| Crystal | Symmetry | System | experiment | Method | Remark | Result |
|---|---|---|---|---|---|---|
| Sr2OIBr | Ima2 | +0.75% (100) biaxial strain | - | vdW-DF-cx | - | strain energy per atom 0.618 meV/atom; average in-plane stress (σxx + σyy)/2 (tensile > 0) 0.431 GPa |
| NbAuAl | P-6m2 | - | - | PBEsol | - | formation energy from the elements -0.28 eV per atom |
| PtCu4Hf | F-43m | - | - | SevenNet-l3i5 (machine-learned potential) | - | GH 40.52 GPa; isotropic Young's modulus in the Voigt–Reuss–Hill (VRH) scheme 111.9 GPa; single-crystal elastic constant C11 203.6 GPa; single-crystal elastic constant C12 132.3 GPa; single-crystal elastic constant C44 44.13 GPa; ν_VRH 0.381 |
| Bi2SrO6 | P-31m | - | volume 15.77 Å³/atom (diffraction) | HSE06 | - | V/N 16.0 Å³/atom |
| AgHf3 | P4/mmm | - | - | PET-OMat-S (machine-learned potential) | - | wavenumber of the lowest-lying optical phonon at the Brillouin zone centre (negative if imaginary) 88.77 cm-1 |
| CdZnC2N4 | R-3m | superlattice with a 1 + 1 repeat | - | r²SCAN | - | conduction-band effective mass 0.68 m_e |
| Ga3PdSc3Ge2 | P-62m | - | - | SevenNet-0 (machine-learned potential) | - | GH 22.83 GPa; isotropic Young's modulus in the Voigt–Reuss–Hill (VRH) scheme 63.16 GPa; single-crystal elastic constant C11 110.8 GPa; single-crystal elastic constant C12 77.32 GPa; single-crystal elastic constant C13 74.53 GPa; single-crystal elastic constant C33 141.2 GPa |
| BaSr | P63/mmc | - | - | WC | doubtful | mean carrier speed at the Fermi energy 2.307 10⁵ m/s |
| TaW4 | I4/mmm | - | Ta0.2W0.8 (alloy, Im-3m): resistivity 10.5 μΩ cm (polycrystal, powder metallurgy, read from smoothed curve) | r²SCAN | - | ab-plane electron-phonon resistivity at room temperature 4.470 uOhm cm; phonon-induced electrical resistivity in the c direction at room temperature 5.119 uOhm cm; EPC constant λ 0.155; mean free path of electrons at room temperature 30.71 nm |
| Ti2CoGa | F-43m | - | - | TASK | doubtful | magnetic moment 0.51 μ_B/atom |
| Zr2N | I41/amd | +1.5% biaxial strain in the (001) plane | - | PET-OMat-S (machine-learned potential) | - | V/N 16.8 Å³/atom |
| NbAu3Te4 | P-43m | (110) in-plane biaxial strain of -3%, no out-of-plane cell relaxation | - | PBEsol | doubtful | low-frequency dielectric constant 13.9 |
| NbTaAl2O8 | Imm2 | - | - | MN15-L | - | hole conductivity effective mass (directional harmonic mean) 1.712 m_e |
| HgNaSbO4 | I-4 | - | - | HSE06 | doubtful: it relaxed to a cell whose proportions differ from the given one's by over 8% | single-crystal elastic constant C44 11.00 GPa |
| Hf3N4 | R-3m | - | - | AM05 | - | formation energy from the elements -1.85 eV per atom |
| Si3GeSn2 | P3m1 | -1.5% (0001) biaxial strain | - | GFN1-xTB (tight binding) | - | strain energy per atom 4.424 meV/atom; average in-plane stress (σxx + σyy)/2 (tensile > 0) -1.712 GPa |
| Nb2SeS3 | P-3m1 | - | - | rVV10 | - | formation energy from the elements -1.05 eV per atom |
| CuAgCoTi | P4mm | - | - | PET-OMat-S (machine-learned potential) | - | formation energy from the elements -0.05 eV per atom |
| rock-salt GaN | Fm-3m | +1% uniaxial strain along [001] | unstrained GaN (P63mc): volume 11.52 Å³/atom (diffraction) | rSCAN | - | V/N 9.5 Å³/atom |
| 4H-SnS2 | P63mc | -1% biaxial strain in the (0001) plane | - | PET-MAD-S 1.6+D3(BJ) (machine-learned potential) | - | strain energy per atom 2.422 meV/atom; average in-plane stress (σxx + σyy)/2 (tensile > 0) -1.715 GPa |
| SnPbIn2K2 | P4mm | - | - | BLYP | doubtful | density of states within about 0.4 eV of the Fermi energy 0.363 states/eV per atom |
| CaPtAu2 | P4/mmm | - | - | BLYP | - | wavenumber of the lowest-lying optical phonon at the Brillouin zone centre (negative if imaginary) 77.83 cm-1 |
| half-Heusler CuMgSb | - | at the lattice parameters of MgRhSb | - | PET-OMat-S (machine-learned potential) | without LO-TO splitting | highest Γ-point phonon frequency 202 cm-1 |
| B3N2P | I-4m2 | - | - | rev-vdW-DF2 | - | conduction-band effective mass 0.43 m_e |